Calculated properties

[rev-vdW-DF2] PbO [P63mc]: ΔHf = -1.07 eV per atom [experiment: PbO (α, tetragonal, P4/nmm): formation enthalpy = -219 kJ/mol]
[PBEsol] cubic tetracobalt nitride [Pm-3m, #221], -1% uniaxial strain along [001]: volume = 9.8 A^3/atom
[optB88-vdW] Al4PAs3 [Amm2]: lowest ω_opt(Γ) (< 0 if imaginary) = 71.67 cm^-1
[optB88-vdW] cubic MoNb [Pm-3m, #221], -3% uniaxial strain along [110]: volume = 16.8 A^3/atom
[PET-OMat-S (machine-learned potential)] monoclinic HgSb2SeSCl2 [Cm, #8], -2% biaxial strain in the (100) plane (remark: doubtful: it relaxed to a cell whose proportions differ from the given one's by over 8%): volume = 30.9 A^3/atom
[LDA (VWN)] PdNi2 [P-3m1]: net magnetization = 0.52 μB/atom
[PBEsol] tetragonal Pd5Pt2Fe2Mn [P4mm, #99], -1.6% biaxial strain in the (001) plane: volume = 13.9 A^3/atom
[LDA] orthorhombic ordered Hf3Co2Si1.5Ge1.5 [Amm2, #38]: mean density of states in a window of roughly ±0.4 eV centred on EF = 0.737 states/eV per atom
[MACE-MPA-0 (machine-learned potential)] rhombohedral MnTi3S6 [R-3, #148]: VRH shear modulus G = 45.76 GPa, modulus of elasticity (Hill average) = 107.3 GPa, C11 = 146.0 GPa, C12 = 27.51 GPa, C13 = 19.98 GPa, C33 = 83.56 GPa
[PBEsol] copper molybdate-III [P-1, #2] (remark: not the ground state): a-axis lattice constant = 4.700 angstrom, length of lattice vector b = 4.844 angstrom, c-axis length = 5.870 angstrom, crystallographic density Dx = 5.630 g/cm3, ⟨dNN⟩ = 1.834 angstrom [experiment: a = 4.737, b = 4.872, c = 5.864 Å (crystal structure determination, on the paper's own axes)]
[PET-OMAD-S (machine-learned potential)] LiBa2AuAs2 [P-6m2] (remark: without LO-TO splitting): highest phonon wavenumber at q = 0 (without LO–TO splitting) = 342 cm^-1
[r2SCAN] BaSrCu3O5 [Pm]: mean density of states in a window of roughly ±0.4 eV centred on EF = 0.256 states/eV per atom
[r²SCAN-L] monoclinic Pd2PtFe2Mn [C2/m, #12], on the lattice of MnFe2PtNi2: net magnetization = 1.65 μB/atom
[HSE06] MnPd4Cu3Ni [Fmm2], at 4 GPa: net magnetization = 0.62 μB/atom
[HSE12] rhombohedral GaIrFe6 [R-3m, #166]: net magnetization = 2.40 μB/atom
[OFR2] MgZrF6 [P4/mmm]: volume = 16.5 A^3/atom
[r2SCAN] rhombohedral AlCr3Y2 [R-3m, #166] (remark: doubtful: a missing or small moment may come from starting with too little spin, or none): crystallographic density Dx = 5.768 g/cm3, ⟨dNN⟩ = 2.738 angstrom, a-axis lattice constant = 5.110 angstrom, c-axis length = 13.78 angstrom, average Cr-site bond length (6 nearest neighbors) = 2.613 angstrom
[PBEsol] CaNaAuGeS4 [C2], -4.5% biaxial strain in the (010) plane, other dimensions held: calculated bandgap energy = 1.30 eV
[PET-OMat-S (machine-learned potential)] Mg3P2O8 [Cmce]: volume = 10.2 A^3/atom [experiment: Mg3P2O8 (P21/c): volume = 12.24 Å³/atom (296 K, diffraction)]
[HSE06] trigonal NiSr2F6 [P-3m1, #164] (remark: doubtful): me* = 4.36 m₀
[HSE06] hexagonal NiUSb [P63/mmc, #194]: net magnetization = 0.93 μB/atom
[N12] tetragonal AgZrGe [P4/nmm, #129]: calculated bandgap energy = 0.00 eV
[optPBE-vdW] tetragonal CoV8 [I4/mmm, #139]: mean density of states in a window of roughly ±0.2 eV centred on EF = 1.161 states/eV per atom
[r2SCAN] rhombohedral ordered Ta0.5Nb0.5VO3 [R3, #146], spins ferromagnetic: a-axis lattice constant = 5.141 angstrom, c-axis length = 14.59 angstrom, crystallographic density Dx = 7.036 g/cm3, ⟨dNN⟩ = 2.039 angstrom